Relaxed structures from a DFT study of Se on O's site in MoO3 (Pnma)

They can include metastable forms and reference structures, such as a clean host or a free molecule. Learned potentials proposed many of the starting structures, and made any amorphous part.

A periodic cell (Mo32O95Se, charge +6), relaxed in r2SCAN+rVV10 with forces of up to 0.19 eV/Å left:
128
Lattice="0 7.3568 -7.8071 0 -7.3568 -7.8071 -13.7642 0 0" pbc="T T T"
Mo -5.387 0.925 -13.974
O -3.73 0.925 -13.805
O -5.949 -0.925 -13.681
O -1.312 -0.9 -13.743
O -9.861 -0.789 -13.689
O -12.415 0.933 -13.658
O -7.683 0.923 -13.65
Mo -8.23 -0.908 -13.32
Mo -1.506 -0.908 -11.989
Mo -1.503 2.763 -11.99
O -5.607 -2.726 -11.762
O -3.152 -0.872 -11.837
O -5.636 0.924 -11.792
O -3.149 2.728 -11.843
O -0.96 -2.743 -11.685
O -12.825 -0.895 -11.734
O -0.895 0.927 -11.745
O -12.829 2.749 -11.722
O -8.169 -0.934 -11.594
O -10.667 0.928 -11.626
O -8.176 2.784 -11.599
Mo -12.314 0.926 -11.481
O -10.716 -2.829 -11.442
Mo -12.372 -2.762 -11.328
Mo -5.288 -2.647 -10.062
Mo -5.392 0.924 -10.071
Mo -5.288 4.496 -10.064
O -3.634 -2.626 -9.955
O -3.634 4.477 -9.957
O -3.74 0.925 -9.924
O -5.909 -4.542 -9.778
O -7.876 -2.763 -9.759
O -5.969 -0.903 -9.759
O -1.259 -0.873 -9.809
O -7.831 0.926 -9.768
O -1.262 2.727 -9.812
O -5.965 2.75 -9.758
O -7.85 4.61 -9.763
O -1.358 -4.564 -9.725
O -12.52 0.92 -9.692
O -9.781 -5.114 -9.599
O -12.661 -2.717 -9.617
O -10.028 -0.876 -9.559
O -10.022 2.739 -9.552
O -12.659 4.582 -9.618
Mo -7.918 -4.551 -9.521
Mo -8.369 -0.867 -9.436
Mo -8.363 2.721 -9.435
Se -10.162 -6.446 -8.57
Mo -1.55 -0.851 -8.089
Mo -1.551 2.706 -8.091
O -3.35 -4.421 -7.95
Mo -1.695 -4.425 -8.034
O -3.201 -0.836 -7.96
O -3.202 2.692 -7.959
O -3.348 6.273 -7.954
Mo -1.693 6.279 -8.036
O -5.582 -6.433 -7.904
O -5.609 -2.725 -7.915
O -5.662 0.922 -7.902
O -5.606 4.578 -7.916
O -1.135 -6.43 -7.755
O -7.93 -4.62 -7.817
O -12.814 -0.885 -7.768
Mo -12.279 0.928 -7.812
O -0.918 0.929 -7.777
O -12.808 2.74 -7.78
O -7.94 6.467 -7.82
O -13.044 -4.593 -7.716
O -10.747 -2.908 -7.689
O -1.023 -2.684 -7.736
O -8.094 -0.912 -7.729
O -10.636 0.926 -7.676
O -8.085 2.765 -7.728
O -1.018 4.538 -7.74
O -10.749 4.775 -7.689
O -13.048 6.449 -7.702
Mo -12.383 -2.738 -7.454
Mo -12.384 4.595 -7.453
Mo -13.054 -6.427 -7.423
Mo -5.412 -2.724 -6.176
Mo -5.42 0.924 -6.183
Mo -5.412 4.575 -6.176
O -3.763 -2.696 -5.973
O -3.767 0.925 -6.019
O -3.763 4.552 -5.971
O -9.861 -4.726 -5.895
O -5.949 -4.581 -5.875
O -1.303 -4.607 -5.938
O -7.774 -2.76 -5.867
O -1.287 -0.869 -5.883
O -12.618 0.935 -5.87
O -1.288 2.728 -5.884
O -7.77 4.609 -5.864
O -5.975 -0.907 -5.836
O -7.814 0.924 -5.832
O -5.973 2.756 -5.838
O -12.561 -2.689 -5.729
O -9.973 -0.946 -5.733
O -9.969 2.8 -5.738
O -12.56 4.533 -5.729
Mo -8.32 -0.923 -5.553
Mo -8.317 2.77 -5.552
Mo -8.232 -4.601 -5.517
Mo -1.529 -0.913 -4.164
Mo -1.531 2.769 -4.165
Mo -12.434 0.93 -4.135
O -5.607 -2.782 -3.958
O -3.181 -0.905 -3.999
O -3.182 2.758 -4
O -0.957 -2.758 -3.88
O -10.799 0.933 -3.877
O -5.513 0.926 -3.945
O -8.111 -0.932 -3.805
O -0.951 0.928 -3.821
O -8.112 2.778 -3.804
O -12.917 -0.858 -3.729
O -12.921 2.715 -3.722
O -10.717 -2.681 -3.641
Mo -12.372 -2.739 -3.522
Mo -5.281 0.927 -2.241
O -5.903 -0.963 -1.973
O -7.506 0.922 -1.991
O -3.631 0.929 -2.033
O -1.353 -0.938 -1.919
O -9.783 -0.407 -1.806
Mo -7.912 -0.956 -1.718
O -11.83 0.92 -1.14

A periodic cell (Mo64O191Se, charge +6), relaxed in r2SCAN+rVV10:
256
Lattice="0 0 -15.6142 13.7642 0 -7.8071 0 -14.7136 -7.8071" pbc="T T T"
Mo 12.273 -11.945 -27.613
O 8.251 -13.794 -27.368
O 12.843 -13.793 -27.363
O 10.625 -11.939 -27.419
O 12.842 -10.134 -27.343
Mo 8.486 -13.793 -25.662
Mo 8.487 -9.984 -25.65
O 10.14 -13.79 -25.487
O 10.142 -10 -25.54
O 6.277 -13.795 -25.391
O 12.541 -11.969 -25.449
O 7.869 -11.903 -25.394
O 12.564 -8.308 -25.438
Mo 5.863 -11.896 -25.149
Se 3.59 -13.798 -24.221
Mo 12.293 -11.961 -23.718
Mo 12.328 -8.316 -23.714
Mo 12.262 -4.697 -23.707
O 10.638 -11.923 -23.568
O 10.674 -8.281 -23.551
O 10.608 -4.693 -23.561
O 8.227 -13.792 -23.526
O 8.158 -10.112 -23.537
O 8.095 -6.414 -23.504
O 12.842 -13.793 -23.43
O 5.83 -11.978 -23.439
O 12.879 -10.151 -23.395
O 12.873 -6.482 -23.396
O 12.741 -2.821 -23.382
Mo 0.702 -13.791 -23.075
Mo 8.398 -13.794 -21.78
Mo 8.356 -10.093 -21.788
Mo 8.323 -6.428 -21.778
Mo 8.331 -2.767 -21.774
O 10.05 -13.793 -21.588
O 10.006 -10.086 -21.605
O 9.977 -6.444 -21.613
O 9.986 -2.809 -21.584
O 12.438 -0.895 -21.564
O 1.345 -13.791 -21.501
O 6.098 -13.794 -21.499
O 3.897 -12.1 -21.523
O 7.827 -11.953 -21.5
O 12.511 -11.978 -21.51
O 5.991 -10.14 -21.5
O 7.788 -8.281 -21.489
O 12.57 -8.309 -21.528
O 5.935 -6.44 -21.458
O 7.778 -4.599 -21.451
O 12.548 -4.627 -21.543
O 1.198 -10.14 -21.396
O 3.783 -8.326 -21.364
Mo 5.53 -11.969 -21.152
Mo 5.436 -8.293 -21.164
Mo 12.248 -11.949 -19.792
Mo 12.318 -8.278 -19.808
Mo 12.328 -4.617 -19.816
Mo 12.275 -0.927 -19.805
O 10.663 -8.255 -19.675
O 10.675 -4.65 -19.66
O 8.164 -13.794 -19.613
O 0.905 -11.998 -19.571
O 10.593 -11.939 -19.65
O 8.102 -10.127 -19.62
O 8.096 -6.465 -19.591
O 10.627 -0.934 -19.607
O 3.099 -13.795 -19.462
O 12.809 -13.794 -19.462
O 12.832 -10.135 -19.475
O 0.937 -8.293 -19.498
O 12.884 -6.443 -19.502
O 8.168 -2.79 -19.545
O 12.845 -2.739 -19.534
O 5.605 -11.976 -19.431
O 3.097 -10.17 -19.405
O 5.637 -8.316 -19.442
O 3.115 -6.458 -19.361
O 5.677 -4.59 -19.408
Mo 1.449 -13.793 -19.311
Mo 1.447 -10.121 -19.204
Mo 1.462 -6.444 -19.185
Mo 8.356 -13.794 -17.881
Mo 8.336 -10.128 -17.894
Mo 8.347 -6.498 -17.872
Mo 8.486 -2.89 -17.845
O 10.01 -13.794 -17.669
O 9.992 -10.064 -17.737
O 10.001 -6.47 -17.726
O 10.142 -2.876 -17.737
O 5.997 -13.793 -17.565
O 7.81 -11.96 -17.574
O 5.962 -10.152 -17.562
O 7.772 -8.305 -17.563
O 12.523 -8.243 -17.616
O 5.94 -6.484 -17.565
O 7.821 -4.636 -17.552
O 12.562 -4.566 -17.631
O 5.915 -2.757 -17.567
O 7.872 -0.97 -17.585
O 12.545 -0.903 -17.64
O 1.256 -13.794 -17.524
O 12.384 -11.948 -17.55
O 1.242 -10.183 -17.479
O 1.242 -6.45 -17.46
O 3.783 -12.002 -17.391
O 3.756 -8.337 -17.418
O 3.762 -4.651 -17.399
O 1.102 -2.728 -17.434
O 3.992 -0.413 -17.433
Mo 5.419 -4.7 -17.27
Mo 5.865 -0.976 -17.343
Mo 5.442 -11.976 -17.23
Mo 5.41 -8.336 -17.242
Mo 12.069 -11.782 -15.854
Mo 12.256 -8.175 -15.899
Mo 12.326 -4.558 -15.907
Mo 12.293 -0.912 -15.91
O 10.603 -8.174 -15.758
O 10.637 -0.95 -15.765
O 8.098 -13.793 -15.698
O 10.415 -11.794 -15.75
O 8.118 -10.117 -15.686
O 8.098 -6.46 -15.697
O 10.671 -4.591 -15.744
O 8.159 -2.763 -15.729
Mo 1.484 -13.793 -15.636
O 12.617 -13.793 -15.572
O 0.947 -11.992 -15.603
O 12.731 -10.051 -15.574
O 0.946 -8.313 -15.576
O 12.872 -6.391 -15.588
O 0.936 -4.612 -15.591
O 5.683 -4.599 -15.559
O 12.877 -2.723 -15.588
O 0.716 -0.901 -15.555
O 5.825 -0.896 -15.633
O 3.13 -13.795 -15.494
O 5.675 -11.974 -15.503
O 5.631 -8.31 -15.519
O 3.026 -2.628 -15.536
O 3.117 -10.121 -15.435
O 3.13 -6.473 -15.438
Mo 1.466 -10.121 -15.258
Mo 1.476 -6.466 -15.28
Mo 1.384 -2.799 -15.311
Mo 8.351 -13.794 -13.987
Mo 8.331 -10.107 -13.966
Mo 8.324 -6.446 -13.971
Mo 8.356 -2.781 -13.981
O 10.015 -13.797 -13.85
O 12.441 -11.98 -13.759
O 9.987 -10.062 -13.776
O 9.977 -6.432 -13.803
O 10.006 -2.788 -13.798
O 1.149 -13.792 -13.688
O 12.54 -8.246 -13.736
O 7.789 -4.593 -13.681
O 12.568 -4.565 -13.721
O 5.991 -2.733 -13.693
O 7.827 -0.92 -13.695
O 12.511 -0.894 -13.704
O 3.896 -0.774 -13.71
O 5.995 -13.794 -13.626
O 7.819 -11.96 -13.632
O 5.986 -10.125 -13.632
O 7.777 -8.275 -13.643
O 1.241 -6.449 -13.56
O 5.935 -6.433 -13.65
O 3.783 -4.543 -13.556
O 1.199 -2.735 -13.587
O 3.803 -11.96 -13.517
O 1.244 -10.219 -13.529
O 3.779 -8.318 -13.469
Mo 5.459 -11.952 -13.362
Mo 5.436 -4.58 -13.356
Mo 5.436 -8.271 -13.331
Mo 5.53 -0.905 -13.344
Mo 1.348 -13.793 -11.951
Mo 12.325 -8.256 -12.008
Mo 12.316 -4.595 -12.002
Mo 12.248 -0.925 -11.985
O 10.662 -4.617 -11.868
O 10.673 -8.222 -11.845
O 8.098 -6.409 -11.783
O 8.101 -2.745 -11.813
O 0.903 -0.873 -11.765
O 10.592 -0.936 -11.844
O 2.988 -13.793 -11.7
O 8.171 -10.084 -11.737
O 0.955 -8.302 -11.673
O 12.882 -6.43 -11.696
O 0.94 -4.579 -11.687
O 12.831 -2.739 -11.669
O 5.676 -11.96 -11.605
O 5.675 -8.285 -11.601
O 3.117 -6.414 -11.552
O 5.636 -4.556 -11.634
O 3.096 -2.698 -11.595
O 5.608 -0.898 -11.623
O 0.848 -12.029 -11.533
O 3.07 -10.215 -11.419
Mo 1.464 -6.429 -11.377
Mo 1.446 -2.751 -11.394
Mo 1.41 -10.123 -11.34
Mo 8.346 -6.375 -10.063
Mo 8.336 -2.745 -10.087
O 10.001 -6.399 -9.915
O 9.992 -2.81 -9.932
O 5.903 -10.117 -9.759
O 5.94 -6.388 -9.76
O 7.77 -4.568 -9.756
O 12.521 -4.63 -9.81
O 5.961 -2.721 -9.754
O 7.809 -0.914 -9.766
O 7.819 -8.239 -9.745
O 1.243 -6.423 -9.652
O 1.24 -2.686 -9.67
O 12.388 -0.925 -9.745
O 3.993 -12.465 -9.62
O 1.102 -10.144 -9.625
O 3.759 -8.214 -9.592
O 3.755 -4.535 -9.61
O 3.782 -0.87 -9.583
Mo 5.416 -8.17 -9.465
Mo 5.409 -4.536 -9.435
Mo 5.442 -0.897 -9.422
O 1.928 -13.792 -9.016
Mo 12.073 -1.09 -8.049
O 8.118 -2.757 -7.88
O 10.419 -1.085 -7.945
O 0.717 -11.968 -7.751
O 0.937 -8.26 -7.783
O 5.681 -8.274 -7.753
O 0.944 -4.559 -7.771
O 0.945 -0.88 -7.793
O 3.032 -10.234 -7.726
O 5.63 -4.564 -7.712
O 5.675 -0.9 -7.695
O 3.13 -6.395 -7.627
O 3.116 -2.752 -7.627
Mo 1.388 -10.07 -7.506
Mo 1.475 -6.404 -7.473
Mo 1.464 -2.752 -7.45
O 1.238 -6.421 -5.753
O 5.986 -2.749 -5.825
O 7.817 -0.915 -5.826
O 3.778 -4.555 -5.66
O 1.242 -2.656 -5.722
O 3.803 -0.916 -5.708
Mo 5.46 -0.923 -5.555
Mo 5.435 -4.603 -5.524
O 0.951 -4.572 -3.864
O 5.678 -0.916 -3.798
O 0.849 -0.845 -3.728
O 3.07 -2.664 -3.614
Mo 1.41 -2.751 -3.534

A periodic cell (Mo32O95Se, charge +5, atomic moments summing to 0.9 μB), relaxed in r2SCAN+rVV10 with forces of up to 0.26 eV/Å left:
128
Lattice="0 7.3568 -7.8071 0 -7.3568 -7.8071 -13.7642 0 0" pbc="T T T"
O -11.761 0.929 -14.4
Mo -5.348 0.927 -13.922
O -1.351 -0.895 -13.788
O -3.691 0.919 -13.8
O -5.98 -0.956 -13.608
O -9.796 -0.414 -13.632
O -7.57 0.935 -13.581
Mo -7.98 -0.958 -13.309
Mo -1.527 -0.929 -12.032
Mo -1.527 2.774 -12.03
O -5.677 -2.747 -11.788
O -12.939 -0.855 -11.786
O -3.177 -0.919 -11.841
O -5.62 0.926 -11.776
O -0.954 0.921 -11.778
O -12.94 2.698 -11.779
O -3.177 2.764 -11.84
O -0.983 -2.741 -11.71
O -10.72 -2.676 -11.628
O -8.088 -0.944 -11.622
O -10.819 0.923 -11.57
O -8.09 2.806 -11.617
Mo -12.374 -2.735 -11.426
Mo -12.461 0.921 -11.31
Mo -5.434 -2.747 -10.052
Mo -5.434 4.601 -10.051
Mo -5.439 0.927 -10.033
O -3.783 -2.703 -9.909
O -3.791 0.927 -9.865
O -3.783 4.551 -9.904
O -1.39 -4.553 -9.755
O -1.282 -0.866 -9.838
O -1.282 2.708 -9.838
O -5.947 -4.581 -9.735
O -7.82 -2.752 -9.688
O -12.581 -2.702 -9.684
O -6.008 -0.911 -9.741
O -7.815 0.928 -9.715
O -6.009 2.765 -9.738
O -12.578 4.547 -9.68
O -7.816 4.609 -9.68
O -9.961 -0.913 -9.59
O -12.613 0.919 -9.584
O -9.959 2.768 -9.589
O -9.962 -4.749 -9.457
Mo -8.293 -4.6 -9.42
Mo -8.316 -0.909 -9.345
Mo -8.315 2.763 -9.342
Mo -13.04 -6.438 -8.075
Mo -1.716 -4.427 -8.056
Mo -1.546 -0.852 -8.117
Mo -1.543 2.696 -8.117
Mo -1.719 6.271 -8.056
O -3.2 -0.833 -7.97
O -3.197 2.679 -7.966
O -1.131 -6.436 -7.856
O -3.372 -4.455 -7.934
O -3.375 6.302 -7.94
O -5.621 -6.428 -7.813
O -13.048 -4.601 -7.838
O -5.624 -2.721 -7.826
O -1.06 -2.693 -7.776
O -12.853 -0.918 -7.753
O -5.694 0.927 -7.845
O -0.93 0.921 -7.767
O -12.86 2.758 -7.754
O -1.059 4.538 -7.779
O -5.629 4.577 -7.82
O -13.035 6.444 -7.83
O -7.983 -4.658 -7.699
O -10.63 0.925 -7.675
O -7.981 6.519 -7.695
O -10.732 -2.87 -7.609
O -8.139 -0.909 -7.622
Mo -12.281 0.92 -7.601
O -8.141 2.761 -7.618
O -10.725 4.695 -7.598
Mo -12.389 -2.737 -7.511
Mo -12.384 4.573 -7.51
Se -10.089 -6.423 -6.878
Mo -5.333 -2.652 -6.117
Mo -5.418 0.926 -6.128
Mo -5.332 4.503 -6.113
O -1.35 -4.617 -5.978
O -3.682 -2.636 -5.981
O -3.766 0.925 -6.003
O -3.681 4.487 -5.982
O -1.283 -0.875 -5.906
O -1.279 2.723 -5.907
O -9.801 -5.074 -5.823
O -5.968 -4.548 -5.801
O -12.657 -2.792 -5.787
O -7.896 -2.781 -5.843
O -5.99 -0.905 -5.803
O -12.524 0.922 -5.78
O -7.855 0.922 -5.766
O -5.995 2.758 -5.803
O -12.658 4.628 -5.787
O -7.936 4.632 -5.838
O -10.049 -0.898 -5.659
O -10.061 2.721 -5.652
Mo -7.977 -4.556 -5.497
Mo -8.398 -0.884 -5.494
Mo -8.41 2.719 -5.496
Mo -1.501 -0.901 -4.187
Mo -1.501 2.748 -4.188
O -5.672 -2.756 -3.978
O -3.155 -0.874 -4.014
Mo -12.318 0.921 -3.95
O -5.628 0.927 -3.969
O -3.156 2.722 -4.021
O -0.984 -2.769 -3.902
O -12.875 -0.942 -3.852
O -10.723 -2.835 -3.821
O -8.15 -0.96 -3.777
O -10.675 0.915 -3.77
O -0.917 0.924 -3.831
O -12.872 2.784 -3.85
O -8.153 2.809 -3.78
Mo -12.376 -2.779 -3.617
Mo -5.415 0.927 -2.248
O -7.742 0.927 -1.969
O -3.765 0.928 -2.036
O -1.385 -0.957 -1.946
O -5.945 -0.92 -1.926
O -12.513 0.92 -1.886
O -9.96 -0.765 -1.651
Mo -8.291 -0.901 -1.611

A periodic cell (Mo64O191Se, charge +5, atomic moments summing to 0.9 μB), relaxed in r2SCAN+rVV10:
256
Lattice="0 0 -15.6142 13.7642 0 -7.8071 0 -14.7136 -7.8071" pbc="T T T"
Mo 12.269 -11.95 -27.659
O 10.622 -11.947 -27.454
O 8.157 -13.797 -27.414
O 12.839 -13.796 -27.392
O 12.836 -10.15 -27.373
Mo 8.373 -13.797 -25.695
Mo 8.348 -10.118 -25.674
O 10.027 -13.797 -25.514
O 12.535 -11.987 -25.482
O 10.003 -10.098 -25.526
O 12.557 -8.322 -25.471
O 6.055 -13.796 -25.376
O 7.838 -11.961 -25.353
Mo 5.486 -11.967 -25.06
Mo 12.321 -11.972 -23.748
Mo 12.324 -8.329 -23.746
Mo 12.253 -4.714 -23.725
O 10.666 -11.952 -23.56
O 10.667 -8.293 -23.585
O 10.596 -4.719 -23.591
O 8.09 -6.418 -23.49
O 8.22 -13.796 -23.445
O 12.858 -13.797 -23.419
O 12.871 -10.152 -23.428
O 8.169 -10.111 -23.447
O 12.861 -6.495 -23.416
O 12.72 -2.834 -23.405
O 5.808 -12.02 -23.329
Se 3.675 -13.792 -22.495
O 2.001 -13.792 -22.157
Mo 8.336 -6.383 -21.768
Mo 8.324 -2.75 -21.778
Mo 8.462 -13.795 -21.741
Mo 8.463 -10 -21.741
O 10.115 -13.798 -21.585
O 10.115 -10.02 -21.616
O 12.552 -8.305 -21.551
O 9.989 -6.405 -21.614
O 12.521 -4.631 -21.563
O 9.978 -2.799 -21.599
O 12.426 -0.875 -21.615
O 3.995 -12.443 -21.46
O 12.539 -11.973 -21.531
O 5.887 -10.136 -21.478
O 7.807 -8.25 -21.46
O 5.925 -6.395 -21.455
O 7.764 -4.575 -21.458
O 6.245 -13.793 -21.417
O 7.835 -11.912 -21.434
O 1.105 -10.14 -21.44
O 3.745 -8.22 -21.327
Mo 5.828 -11.904 -21.163
Mo 5.399 -8.181 -21.178
Mo 12.268 -0.928 -19.852
Mo 12.301 -11.955 -19.814
Mo 12.325 -8.275 -19.829
Mo 12.315 -4.612 -19.833
O 0.87 -12.033 -19.652
O 10.639 -11.948 -19.661
O 10.668 -8.236 -19.665
O 10.663 -4.616 -19.657
O 8.22 -13.797 -19.598
O 8.11 -10.104 -19.626
O 8.076 -6.416 -19.599
O 8.101 -2.756 -19.585
O 12.836 -2.728 -19.566
O 10.622 -0.931 -19.647
O 12.855 -13.796 -19.472
O 5.714 -11.93 -19.473
O 3.084 -10.233 -19.526
O 12.832 -10.121 -19.492
O 0.941 -8.305 -19.536
O 5.655 -8.293 -19.466
O 12.87 -6.429 -19.522
O 3.006 -13.796 -19.392
O 3.111 -6.424 -19.36
O 5.632 -4.563 -19.409
Mo 1.436 -10.144 -19.276
Mo 1.359 -13.796 -19.153
Mo 1.454 -6.445 -19.204
Mo 8.371 -13.796 -17.852
Mo 8.326 -10.086 -17.88
Mo 8.31 -6.416 -17.873
Mo 8.347 -2.762 -17.867
O 9.979 -10.041 -17.725
O 9.964 -6.406 -17.723
O 12.557 -4.558 -17.664
O 10.003 -2.784 -17.719
O 12.534 -0.892 -17.675
O 6.026 -13.796 -17.582
O 10.019 -13.794 -17.623
O 7.815 -11.952 -17.592
O 12.407 -11.924 -17.571
O 1.272 -10.203 -17.552
O 5.994 -10.137 -17.554
O 7.769 -8.27 -17.577
O 12.52 -8.234 -17.631
O 5.926 -6.439 -17.553
O 3.847 -11.985 -17.455
O 3.776 -8.342 -17.463
O 1.224 -6.468 -17.48
O 7.773 -4.587 -17.537
O 5.943 -2.742 -17.516
O 7.837 -0.918 -17.546
O 1.189 -13.796 -17.43
O 3.763 -4.585 -17.371
O 1.163 -2.747 -17.439
Mo 5.486 -0.911 -17.251
O 3.816 -0.758 -17.252
Mo 5.493 -11.965 -17.199
Mo 5.425 -8.294 -17.248
Mo 5.419 -4.607 -17.233
Mo 12.076 -11.77 -15.872
Mo 12.253 -8.165 -15.918
Mo 12.325 -4.551 -15.939
Mo 12.321 -0.908 -15.942
O 10.42 -11.792 -15.774
O 10.596 -8.159 -15.782
O 10.668 -4.588 -15.778
O 10.667 -0.93 -15.754
O 8.08 -13.796 -15.697
O 12.655 -13.796 -15.689
O 8.106 -10.117 -15.698
O 8.089 -6.459 -15.682
O 0.92 -11.967 -15.587
O 12.721 -10.044 -15.598
O 0.929 -8.319 -15.634
O 12.863 -6.384 -15.608
O 0.93 -4.633 -15.607
O 8.167 -2.766 -15.639
O 12.871 -2.728 -15.621
O 0.764 -0.911 -15.626
O 3.15 -13.797 -15.51
O 5.654 -11.988 -15.481
O 3.121 -10.159 -15.472
O 5.613 -8.304 -15.522
O 3.124 -6.5 -15.474
O 5.665 -4.592 -15.5
O 5.811 -0.857 -15.52
Mo 1.498 -13.797 -15.419
O 3.058 -2.683 -15.419
Mo 1.466 -10.141 -15.288
Mo 1.468 -6.493 -15.308
Mo 1.398 -2.82 -15.348
Mo 8.342 -13.796 -13.975
Mo 8.325 -10.129 -13.97
Mo 8.335 -6.495 -13.96
O 10.005 -13.796 -13.856
Mo 8.464 -2.879 -13.933
O 12.427 -12.003 -13.808
O 9.979 -10.079 -13.79
O 12.521 -8.247 -13.756
O 9.988 -6.474 -13.806
O 10.116 -2.86 -13.812
O 7.802 -11.965 -13.651
O 7.765 -8.304 -13.651
O 7.806 -4.627 -13.653
O 12.553 -4.574 -13.744
O 5.872 -2.742 -13.668
O 12.54 -0.907 -13.724
O 3.996 -0.428 -13.655
O 1.272 -13.796 -13.598
O 5.979 -13.797 -13.606
O 5.957 -10.151 -13.646
O 1.258 -10.129 -13.557
O 1.239 -6.473 -13.586
O 5.925 -6.485 -13.649
O 1.104 -2.74 -13.633
O 7.831 -0.966 -13.627
O 3.773 -11.99 -13.492
O 3.743 -8.347 -13.483
O 3.74 -4.667 -13.517
Mo 5.394 -4.701 -13.371
Mo 5.828 -0.976 -13.357
Mo 5.427 -11.974 -13.31
Mo 5.398 -8.339 -13.326
Mo 12.315 -8.267 -12.026
Mo 12.325 -4.604 -12.022
Mo 12.302 -0.924 -12.007
O 10.669 -4.642 -11.859
O 10.64 -0.934 -11.853
Mo 1.467 -13.796 -11.758
O 8.1 -10.123 -11.777
O 10.663 -8.262 -11.849
O 8.075 -6.462 -11.792
O 8.108 -2.773 -11.821
O 0.87 -0.846 -11.846
O 0.885 -11.951 -11.653
O 0.915 -8.28 -11.673
O 12.871 -6.449 -11.715
O 0.942 -4.573 -11.727
O 5.654 -4.587 -11.66
O 12.833 -2.758 -11.684
O 3.083 -2.641 -11.721
O 5.715 -0.944 -11.667
O 3.112 -13.799 -11.589
O 5.634 -11.958 -11.575
O 5.631 -8.316 -11.603
O 3.11 -6.456 -11.55
O 3.088 -10.172 -11.486
Mo 1.436 -2.733 -11.469
Mo 1.429 -10.123 -11.378
Mo 1.453 -6.433 -11.395
Mo 8.31 -6.463 -10.067
Mo 8.325 -2.792 -10.074
O 9.964 -6.472 -9.916
O 9.978 -2.838 -9.921
O 7.768 -4.608 -9.772
O 12.52 -4.644 -9.824
O 12.409 -0.953 -9.763
O 7.815 -0.927 -9.784
O 1.294 -13.796 -9.686
O 5.943 -10.136 -9.711
O 7.774 -8.291 -9.731
O 1.224 -6.411 -9.671
O 5.925 -6.439 -9.746
O 3.775 -4.534 -9.655
O 1.273 -2.675 -9.744
O 5.993 -2.741 -9.748
O 1.162 -10.128 -9.633
O 3.762 -8.294 -9.563
O 3.847 -0.891 -9.649
O 3.816 -12.122 -9.452
Mo 5.418 -8.272 -9.426
Mo 5.424 -4.584 -9.441
Mo 5.493 -0.913 -9.393
Mo 0.742 -13.796 -8.067
Mo 12.075 -1.109 -8.065
O 10.418 -1.088 -7.971
O 8.105 -2.761 -7.892
O 0.76 -11.965 -7.822
O 0.932 -8.245 -7.799
O 0.929 -4.559 -7.825
O 0.92 -0.912 -7.78
O 5.668 -8.287 -7.695
O 3.126 -6.377 -7.663
O 5.612 -4.575 -7.715
O 3.123 -2.72 -7.664
O 5.655 -0.891 -7.674
O 3.057 -10.203 -7.615
Mo 1.397 -10.06 -7.541
Mo 1.47 -6.386 -7.5
Mo 1.468 -2.738 -7.48
O 1.239 -6.406 -5.777
O 5.959 -2.729 -5.838
O 7.801 -0.914 -5.845
O 3.744 -4.532 -5.673
O 1.26 -2.749 -5.749
O 3.774 -0.89 -5.685
Mo 5.398 -4.542 -5.518
Mo 5.428 -0.906 -5.502
O 0.916 -4.598 -3.864
O 0.883 -0.928 -3.847
O 5.633 -0.923 -3.766
O 3.089 -2.704 -3.677
Mo 1.429 -2.755 -3.57
